Simulation summary

Crystal	Symmetry	System	Method	Remark	Volume per atom [Å³/atom]	observed
ordered Mg0.25Hg0.25Zn0.5Se	P-4m2	-4.5% (001) biaxial strain	DFT-HSE06	-	24	-
downeyite (SeO2)	-	-	r2SCAN+D4	-	15	volume 14.75 Å³/atom (286 K, diffraction)
ordered Cs0.5Rb0.5LiSe	P4mm	-	SG4	-	27	-
InGaAsSb	I212121	-	DFT-PBEsol	-	28	-
Te4O4SeS3	Cm	-	r2SCAN+D3(BJ)	-	19	-
Y4CNS2	P2/m	-	OFR2	-	18	-
SrO2	Immm	at 7.5 GPa	optB88-vdW	-	14	SrO2 (I4/mmm) at ambient pressure: volume 13.76 Å³/atom (diffraction)
Al2BAs3	I-4m2	pressurized to 8 GPa	DFT-PBEsol	-	18	-
ZnPt3CaSr	R3m	-	DFT-HSE06	-	19	-
Pt4HfSe9Te	P3m1	+0.8% (0001) biaxial strain	GFN1-xTB (tight binding)	doubtful: it relaxed to a cell whose proportions differ from the given one's by over 8%	20	-
ordered Ga0.75Al0.25Sb	Amm2	-	DFT-PBEsol	-	29	-
SnPd2Y	Fm-3m	pressurized to 7.5 GPa	r2SCAN+SOC	-	18	SnPd2Y (Fm-3m) at ambient pressure: volume 18.96 Å³/atom (diffraction)
SrPbBa2O4	Cmmm	-	DFT-HSE06	-	19	-
HfN2O6F2	P-3m1	-	HSE06+D3	-	12	-
AlCa3N3	P4/mmm	-	DFT-PBEsol	-	16	-
ordered GeS0.5Se1.5	Cm	-	HSE06+D3(BJ)	-	27	-